TiAg [Pmma], +2.4% biaxial strain in the (010) plane, other dimensions held
functional: PBEsol+DMFT
calculated energy band gap: 0.00 eV

BN [P63/mmc], started as NiAs type
functional: QSGW
calculated energy band gap: 2.71 eV
experiment: BN (hexagonal, P63/mmc): band gap 6.4 eV (approximate)

CoNi$_{5}$ [No. 189], on the lattice of CoPd5
functional: HSE03
calculated energy band gap: 0.00 eV

PdAl$_{6}$Ge$_{2}$ [No. 189]
functional: HISS
calculated energy band gap: 0.00 eV

Si [No. 206]
functional: vdW-DF3-opt1
calculated energy band gap: 0.00 eV
experiment: band gap 0.03 eV (BC8, direct)

In4Sb3As [P3m1]
functional: MS0
calculated energy band gap: 0.00 eV

AgZn$_{2}$I$_{5}$ [No. 1]
functional: DFT-HSE06
calculated energy band gap: 3.46 eV

Rb$_{2}$TaSBr$_{5}$ [No. 107], on the lattice of Cs2TaSBr5
functional: DFT-PBEsol
calculated energy band gap: 1.69 eV

SrPbCu$_{2}$As$_{2}$ [No. 164]
functional: MN12-SX
calculated energy band gap: 0.00 eV

Cd$_{3}$ZnSe$_{3}$Te [No. 6], -0.8% biaxial strain in the (010) plane
functional: LC-ωPBE
calculated energy band gap: 6.22 eV

Li2O [P42/mnm], -1.5% uniaxial strain along [100]
functional: DFT-HSE06
calculated energy band gap: 5.21 eV
experiment: unstrained Li2O (Fm-3m): optical gap 6.6 eV (optical absorption)

Rb2Mg2SbBi [P4mm]
functional: PBEsol+D3(BJ)
calculated energy band gap: 0.70 eV

MoHgInF$_{6}$ [No. 149]
functional: DFT-PBEsol
calculated energy band gap: 0.00 eV

AsBrSr2 [R-3m], +1.2% biaxial strain parallel to (0001)
functional: vdW-DF-cx
calculated energy band gap: 1.38 eV

W$_{4}$Pt [No. 166], on the lattice of V4Pt
functional: DFT-HSE06
calculated energy band gap: 0.00 eV

MgSc$_{4}$C$_{2}$S [No. 187]
functional: optPBE-vdW
calculated energy band gap: 0.00 eV